Computed values

L21 GaFeCo₂ by r2SCAN meta-GGA → spin contribution to the Co magnetic moment 1.32 Bohr magnetons, spin contribution to the Fe magnetic moment 2.95 Bohr magnetons
gamma-CuI by rev-vdW-DF2 → unit cell dimension a 6.034 angstrom; vs measured: a = 6.04 Å (zincblende (B3), 298 K)
layered LiVO2 [R-3m] by SCAN → formation energy -2.60 eV atom⁻¹
YAlO3 [Pnma] by r²SCAN0 → V/N 10.0 Å³ per atom; vs measured: YAlO3 (P63/mmc): volume = 12.34 Å³/atom (diffraction)
fcc Pt by BLYP → elastic modulus C33 237 GPa, elastic modulus C44 31.4 GPa, elastic modulus C66 31.4 GPa; vs measured: C44 = 76.5 GPa (single crystal, 300 K)
spinel V₂CuS₄ by vdW-DF3-opt2 → formation energy -0.85 eV atom⁻¹
monoclinic PbAg₇P₃S₁₂ [P2₁/c] by BLYP (remark: it relaxed far from the starting structure) → unit cell dimension a 11.294 angstrom, cell parameter along the b axis 10.565 angstrom, unit-cell parameter c 22.968 angstrom, beta 120.37 deg
rhombohedral InF₃ [R-3c] by BEEF-vdW → unit cell dimension a 5.456 angstrom, unit-cell parameter c 14.772 angstrom; vs measured: a = 5.41, c = 14.377 Å (diffraction)
linnaeite (Co₃S₄) by r²SCAN+rVV10 (remark: in its own antiferromagnetic order) → total magnetic moment per atom 0.00 Bohr magnetons per atom
chalcopyrite GaCuS₂ by DFT (PBEsol) → V/N 18.3 Å³ per atom; vs measured: volume = 18.72 Å³/atom (diffraction)
Cr3Si-type Mo₃Si by rev-vdW-DF2 → G (polycrystalline average) 131 GPa, effective isotropic Young modulus Y 336 GPa, ν (polycrystalline) 0.282, elastic modulus C11 480 GPa, elastic modulus C12 144 GPa, elastic modulus C13 144 GPa; vs measured: Young's modulus = 304.11 GPa, C11 = 505 GPa (single crystal, nanoindentation)
C15 Mo₂Zr [Fd-3m] by SCAN → formation energy -0.14 eV atom⁻¹; vs measured: formation enthalpy = -17.4 kJ/mol, or -0.06011 eV/atom (powder, high-temperature direct synthesis calorimetry)
Ti2GeC MAX phase [P63/mmc] by HSEsol → unit cell dimension a 3.036 angstrom, unit-cell parameter c 12.851 angstrom; vs measured: a = 3.07, c = 12.93 Å (MAX phase)
monoclinic In₂Li₂SiS₆ [Cc] by BLYP → unit cell dimension a 12.538 angstrom, cell parameter along the b axis 7.302 angstrom, unit-cell parameter c 12.535 angstrom, beta 109.96 deg; vs measured: a = 12.074, b = 7.022, c = 12.08 Å (single crystal, 296 K, single-crystal diffraction, on the paper's own axes)
rock-salt EuS by r2SCAN meta-GGA → TO phonon wavenumber at the Brillouin zone centre 196 cm^-1; vs measured: zone-centre TO phonon = 178.4 cm⁻¹ (cubic, IR measurement)
MoSi2-type CuHf₂ [I4/mmm] by r2SCAN meta-GGA → unit cell dimension a 3.155 angstrom, unit-cell parameter c 11.115 angstrom; vs measured: a = 3.17, c = 11.133 Å (X-ray powder diffraction)
tetragonal WBaO₄ by r2SCAN meta-GGA → formation energy -2.88 eV atom⁻¹; vs measured: formation enthalpy = -407.7 kcal/mol (298 K)
MoOCl2 [C2/m] by r²SCANh (remark: in its own antiferromagnetic order) → total magnetic moment per atom 0.00 Bohr magnetons per atom
sylvanite AuAgTe₄ by PET-OMat, Reuss's bound at 300 K, on a structure that the potential relaxed and DFT didn't → bulk modulus B_0 21 GPa; vs measured: bulk modulus = 41.1 GPa (low-pressure monoclinic P2/c, single crystal, 300 K, high-pressure XRD)
phenacite (Be₂SiO₄) by PET-OMAD, Reuss's bound at 300 K, on a structure that the potential relaxed and DFT didn't → bulk modulus B_0 170 GPa; vs measured: bulk modulus = 201 GPa (phenakite, single crystal, isothermal, single-crystal XRD compression)
tetragonal CoSc₂ [I4/mcm] by r²SCAN+D3 → unit cell dimension a 6.277 angstrom, unit-cell parameter c 5.582 angstrom; vs measured: a = 6.377, c = 5.618 Å (diffraction)
hexagonal close-packed Os by BEEF-vdW → unit cell dimension a 2.758 angstrom, unit-cell parameter c 4.355 angstrom; vs measured: a = 2.74 Å (hexagonal)
monoclinic LiNaHSiB₃O₈ [P2₁/c] by rev-vdW-DF2 → unit cell dimension a 6.755 angstrom, cell parameter along the b axis 13.877 angstrom, unit-cell parameter c 7.683 angstrom, beta 124.11 deg
diamond cubic Si [Fd-3m] by revPBE+D3 (remark: D3 may have made this false) → calculated bandgap 0.57 eV; vs measured: band gap = 1.1 eV (bulk)